ScVF6 (Imma) by r2SCAN+U (remark: the magnetic order is undecided) -> net magnetic moment 0.25 μB per atom
V₂CsF₆ (Imma) by r2SCAN+rVV10 -> net magnetic moment 0.56 μB per atom
MnCeSi₂ (Cmcm) by r2SCAN -> net magnetic moment 0.00 μB per atom [observed: saturation moment per atom 0.5 μB (powder, 4.2 K, magnetisation extrapolated to infinite field)]
AlFeLa₂O₆ (Cmmm) by r2SCAN+U -> net magnetic moment 0.00 μB per atom
Co₂Cs₂O₅ (C2/m) by r2SCAN+U -> net magnetic moment 0.00 μB per atom
Cr₂La₂N₃F₃ (Pmc2₁) by r2SCAN+rVV10 -> net magnetic moment 0.00 μB per atom
TiCr2H6 (I4/mmm) by r2SCAN -> net magnetic moment 0.67 μB per atom
MnVB₄ (P6/mmm) by r2SCAN -> net magnetic moment 0.12 μB per atom
CuCaSr (P6₃mc) by PBE -> net magnetic moment 0.00 μB per atom
VCrBO₄ (Pnma) by r2SCAN -> net magnetic moment 0.00 μB per atom
HfTaO₆B (R3) by PBE -> net magnetic moment 0.00 μB per atom
NO₂ (P3₁) by r2SCAN+D4 -> net magnetic moment 0.00 μB per atom